Crystal  Space group  Theory  Remark  E_form [eV per atom]  measured
RbHI₂  No. 140  RPA@r2SCAN  -  -0.96  -
TaNi₂Sn  No. 225  r²SCAN  -  -0.17  -
MgAu₂Se₄  No. 88  WC  doubtful: it includes the strain energy of another functional's geometry  -0.37  -
Ag2Al3  P-3m1  HSE  -  0.05  -
KLi6PO6  R-3m  GGA-PBEsol  -  -1.98  -
Pt₉CdIn₂  No. 164  DFT-LDA  doubtful: it includes the strain energy of another functional's geometry  -0.30  -
NbRhGe  No. 216  PET-OMAD-S (machine-learned potential)  -  -0.60  -
BaSr₃Ti₄O₁₂  No. 123  GGA-PBEsol  -  -3.25  -
Li₂Ta₂SeS₃  No. 156  r²SCAN  -  -1.38  -
Zn₄AlGa₃O₁₀  No. 42  r2SCAN+rVV10  -  -1.90  -
Na₂PbZnF₆  No. 225  GGA-PBEsol  -  -2.30  -
NbNiAl₂  No. 59  r²SCAN  -  -0.40  -
RuAu  No. 129  AM05  doubtful: it includes the strain energy of another functional's geometry  0.19  -
In₄Te₃  No. 166  r²SCAN  -  -0.35  In4Te3 (Pnnm): formation enthalpy = -235.5 kJ/mol (powder, 298.15 K, bomb calorimetry of the reaction with Te to InTe)
Re2S2SeTe  P3m1  r2SCAN+rVV10  -  -0.11  -
TiIrRhPb  No. 119  HSE  -  -0.56  -
GaBiSe4  Cmmm  r²SCAN  -  -0.05  -
TiIrCuAl  No. 216  MS-B86bl  -  -0.70  -
Mg₃Ir₂RhGa₃  No. 189  SG4  -  -0.46  -
NaLiTiF₆  No. 149  r2SCAN+D3(BJ)-ATM  -  -3.48  -
V₃Ge₂Sn  No. 44  revTPSS  doubtful: it includes the strain energy of another functional's geometry  0.18  -
CsRbPdCuCl6  I-4m2  GGA-PBEsol  -  -1.19  -
MgYIr₄  No. 216  GGA-PBEsol  -  -0.50  -
TaHfCN  No. 160  PBEsol+SOC  doubtful: it includes the strain energy of another functional's geometry  -1.24  -
Sr₃Al₂MoO₉  No. 164  rMS-RPBEl  -  -2.64  -
Y₃AgAl₃Ge₂  No. 189  r²SCAN  -  -0.69  -
Ta₂RhSi₂  No. 127  OFR2  doubtful: it includes the strain energy of another functional's geometry  -0.58  -
ScAgCd2  Fm-3m  DFT-LDA  -  -0.28  -
Ba₂TiPbO₆  No. 225  r²SCAN  -  -2.66  -
Al₂Se₃  No. 109  r2SCAN+SOC  -  -1.00  Al2Se3 (phase not stated): formation enthalpy = -135.5 kcal/mol (298 K, combustion microbomb calorimetry)
Hf₂NbTiN₂  No. 38  HSE  doubtful: it includes the strain energy of another functional's geometry  -1.24  -
In₄GaSb₃Te₃  No. 25  optB88-vdW  doubtful: it includes the strain energy of another functional's geometry  -0.17  -